When sodium metathioborate (NaBS2) (R-3c) is calculated with r2SCAN meta-GGA, the volume is 20.5 Å³/atom. Experiment gives NaBS2 (R-3c) a volume of 20.65 Å³/atom (diffraction).

We ran HSEsol on Cs2PbCl4 (I4/mmm) and found that its volume is 38.4 Å³/atom.

We ran r²SCAN+rVV10 on antifluorite lithium telluride and found that its density is 3.45 g/cm³, its energy above competing phases is -243 meV/atom and its cohesive energy is 3.09 eV/atom. In the lab, Li2Te (Fm-3m) shows a density of 3.39 g/cm³ (fluorite, X-ray) and a cohesive energy of 2.97 eV per atom (heats of formation).

We ran G0W0 from r²SCAN on CaMgSi (Pnma) and found that its least direct gap by G0W0 from r2SCAN is 0.56 eV and its excess of the least direct gap over the band gap by G0W0 from r2SCAN is 0.07 eV. In experiments on CaMgSi (Pnma), the band gap is 0.26 eV (photoemission).

We ran r2SCAN meta-GGA on Zr5CuSb3 (P63/mcm) and found that its energy given off on taking up F2 is 9.59 eV per molecule and its mass that the first step takes up as F2 is 17.2 %.

When Cu2Zn2Al4Te9 (C2) is calculated with HSE06 hybrid DFT, the theoretical band gap is 2.39 eV.

When NdAgTe2 (P-3m1) is calculated with r2SCAN meta-GGA (remark: 4f levels left out), the theoretical least direct gap is 1.14 eV.

We ran r2SCAN meta-GGA on B3O3N (R32) and found that its net magnetic moment is 0.00 μB/atom.

We ran r²SCAN+U on Li2CoW2O8 (P-1) and found that its lesser of the donor's d share of the valence edge and the acceptor's d share of the conduction edge is 45 %.

When EuTiNb2N4 (P-3m1) is calculated with HSE06 hybrid DFT, the net magnetic moment is 0.88 μB/atom.

When FeCoIr2 (P4/mmm) is calculated with r²SCAN+rVV10, the largest atomic moment is 3.17 μB, the magnetisation is 0.00 T, the size of the spin polarisation at Fermi level is 0.0 % and the lead of parallel spins over the best other order is -129 meV per magnetic atom.

We ran r²SCAN+rVV10 on Tl2HgTe4 (I-42d) and found that its volume is 38.5 Å³/atom.

We ran r²SCAN+U on CrWCl6 (R3) (remark: the magnetic order is undecided) and found that its largest atomic moment is 2.82 μB, its magnetisation is 0.35 T and its lead of parallel spins over the best other order is 0.0 meV per magnetic atom.

We ran PBEsol+DMFT at 600 K with a fixed double counting, paramagnetic on Co5Pd (P-62m) (double counting: fixed, kelvin: 600) and found that its paramagnet's gap by DMFT is 0.0 eV, its mass enhancement by DMFT is 2.4, its electronic heat capacity coefficient γ by DMFT, per formula unit is 111.7 mJ/(mol K²), its paramagnet's largest lasting local moment along one axis by DMFT is 0.9 μB and its largest instantaneous local moment along one axis by DMFT is 1.67 μB.

We ran HSE06 hybrid DFT on Li7O2F3 (P3m1) and found that its theoretical band gap is 6.14 eV.

We ran r2SCAN meta-GGA on Ti2Be2Al (Cmmm) and found that its formation energy is -0.32 eV/atom.

We ran G0W0 with the Bethe-Salpeter equation (from r²SCAN) on Na2LiAlF6 (P21/c) and found that its theoretical optical gap by G0W0 and the Bethe-Salpeter equation is 11.53 eV, its energy of the lowest direct exciton by G0W0 and the Bethe-Salpeter equation is 11.53 eV and its theoretical binding energy of the exciton that the optical gap counts is 1.80 eV.

We ran r²SCAN linear response, mean field on LaAc3Fe4O12 (Pm) and found that its mean-field Néel temperature by linear response is 944 K.

We ran r²SCAN+rVV10 on bismuth trichloride (BiCl3) (Pnma) and found that its volume is 26.0 Å³/atom. In the lab, BiCl3 (Pna21) shows a volume of 27.58 Å³/atom (diffraction).

We ran DFT (PBE) on Li6NBr3 (Fm-3m) and found that its density is 2.68 g/cm³, its energy above competing phases is 59 meV/atom and its cohesive energy is 2.96 eV/atom.

We ran r²SCAN+rVV10 on RbGdZnSe3 (Cmcm) and found that its largest atomic moment is 6.98 μB, its magnetisation is 0.00 T and its lead of parallel spins over the best other order is -2 meV per magnetic atom.

We ran r²SCAN+rVV10 on Cu3ICl2 (I-4m2) and found that its volume is 21.3 Å³/atom.

We ran r2SCAN meta-GGA on RbTl4Br5 (C2/m) and found that its net magnetic moment is 0.00 μB/atom.

We ran r2SCAN meta-GGA on Ti2AgN (P6_3/mmc) and found that its formation energy is -1.02 eV/atom.